{"formula": "AlGa2In2P5(11-20)", "sg": "R3m", "case": "4.0 Å thick layer", "xc": "DFT (LDA)", "remark": "doubtful: it includes the strain energy of another functional's geometry", "surface energy σ [J m⁻²]": 0.75}
{"formula": "L12 NaPb3", "xc": "DFT-r2SCAN", "electronic DOS in a window of about ±0.2 eV centered on the Fermi energy [states/eV per atom]": 0.487}
{"formula": "S3Se2Zn5", "sg": "Cm", "case": "neutral zinc vacancy defect (site 4 of 5), 30-atom supercell, referenced to the pure elements", "xc": "DFT-PBEsol", "defect formation enthalpy ΔH_f [eV]": 3.77}
{"formula": "MoSe2 (molybdenum diselenide)", "sg": "P6_3/mmc", "case": "bismuth replacing molybdenum, -3% biaxial strain in the (0001) plane, 1/8 doping", "xc": "PBE+D3(BJ)", "remark": "doubtful: the moment doesn't fit the electron count, so bands are partly filled on this k-mesh", "calculated gap between the highest occupied and lowest unoccupied levels [eV]": 0.000}
{"formula": "GaAl3B2N6", "sg": "Cm", "case": "Sn substituting for Al (site 3 of 3), 1 in 9", "xc": "DFT (LDA)", "M_tot per cell [μ_B]": 0.995, "highest spin moment of any atom [μ_B]": 0.390}
{"formula": "B2CoNi(100)", "sg": "Pmn2_1", "case": "8.9 Å thick layer", "xc": "DFT-PBEsol", "surface energy σ [J m⁻²]": 3.14}
{"formula": "TiWSn4", "sg": "Fdd2", "xc": "PBEsol+SOC", "remark": "doubtful: it includes the strain energy of another functional's geometry", "enthalpy of formation [eV atom⁻¹]": -0.11}
{"formula": "Sn2S3Se", "sg": "Ima2", "case": "Fe substituting for Sn (next to 5 S and 1 Se), 1 in 8", "xc": "WC", "remark": "doubtful: it includes the strain energy of another functional's geometry", "substitution energy E_sub [eV]": 0.55}
{"formula": "BSbO4", "sg": "I41/amd", "case": "(110) surface, 8.9 Å film", "xc": "DFT-r2SCAN", "E_vac − E_VBM [eV]": 8.50}
{"formula": "CoCu", "sg": "P2/m", "xc": "DFT-PBE", "magnetic moment [μB per atom]": 0.79}
{"formula": "Cl2LaN2Nb", "sg": "R3m", "xc": "optB88-vdW", "calculated bandgap energy [eV]": 1.64}
{"formula": "PdSi2Ti(100)", "sg": "Pmn2_1", "case": "5.9 Å thick layer", "xc": "optB88-vdW", "vacuum work function [eV]": 4.79}
{"formula": "CaB6 (calcium hexaboride)", "sg": "Pm-3m", "case": "(110) slab, 5.9 Å thick layer", "xc": "DFT (LDA)", "remark": "doubtful: it includes the strain energy of another functional's geometry", "surface energy σ [J m⁻²]": 3.16}
{"formula": "hexagonal CsMgCl3", "sg": "P63/mmc", "xc": "PET-MAD-S 1.6 (machine-learned potential)", "volume [Å3/atom]": 28.6}
{"formula": "Na2FeO4 (sodium ferrate)", "sg": "Cmcm", "case": "neutral oxygen vacancy defect (4-fold site), 28-atom supercell", "xc": "HSEsol", "calculated largest E_g near the Fermi energy [eV]": 2.018, "calculated gap between the highest occupied and lowest unoccupied levels [eV]": 2.018, "M_tot per cell [μ_B]": 8, "highest spin moment of any atom [μ_B]": 1.617}
{"formula": "Ruddlesden–Popper O7Sr3Ti2", "sg": "I4/mmm", "case": "calcium replacing strontium (12-fold site), substituted fraction x = 1/6", "xc": "DFT-PBE", "a-axis lattice constant [Å]": 3.923, "cell parameter along the c axis [Å]": 20.41, "average bond length at the dopant site (12 nearest neighbors) [Å]": 2.761, "volumetric strain based on volume per atom [%]": -0.907}
{"formula": "AlCu3In2O6", "case": "(100)-oriented film, ≈14-Å-thick layer, indices in the ordered crystal's lattice basis", "xc": "optB86b-vdW", "E_vac − E_VBM [eV]": 5.89}
{"formula": "MoN (molybdenum mononitride)", "sg": "P3m1", "case": "neutral molybdenum vacancy defect, 36-atom supercell", "xc": "DFT-PBEsol", "average outward breathing displacement of the defect's nearest neighbours [Å]": 0.059, "maximum change in position of a host atom [Å]": 0.111}
{"formula": "Co3Pd(110)", "sg": "Pmmm", "case": "8.3 Å thick layer", "xc": "DFT-PBE", "remark": "doubtful: it includes the strain energy of another functional's geometry", "surface energy σ [J m⁻²]": 1.73}
{"formula": "Ba2S6ScTa(11-20)", "sg": "R-3", "case": "14.1 Å thick layer", "xc": "DFT-PBEsol", "remark": "doubtful: it includes the strain energy of another functional's geometry", "surface energy σ [J m⁻²]": 0.49}
{"formula": "Sr2HfTiO6", "sg": "I4/m", "xc": "MACE-MPA-0 (machine-learned potential)", "lowest zone-center optical phonon frequency (negative if imaginary) [cm⁻¹]": -39.96}
{"formula": "2H-tantalum disulfide", "case": "ultrathin sheet, 1 layer thick", "measured": "TaS2 (P63/mmc): work function 5.6 eV", "xc": "PBE+D3(BJ)", "vacuum work function [eV]": 5.92}
{"formula": "BiBr4I2In", "sg": "P1", "case": "ultrathin sheet, thickness of 2 layers", "xc": "DFT (LDA)", "electron affinity χ [eV]": 4.61}
{"formula": "Th2AsP", "sg": "P4/mmm", "xc": "PET-MAD-S 1.6 (machine-learned potential)", "volume [Å3/atom]": 23.3}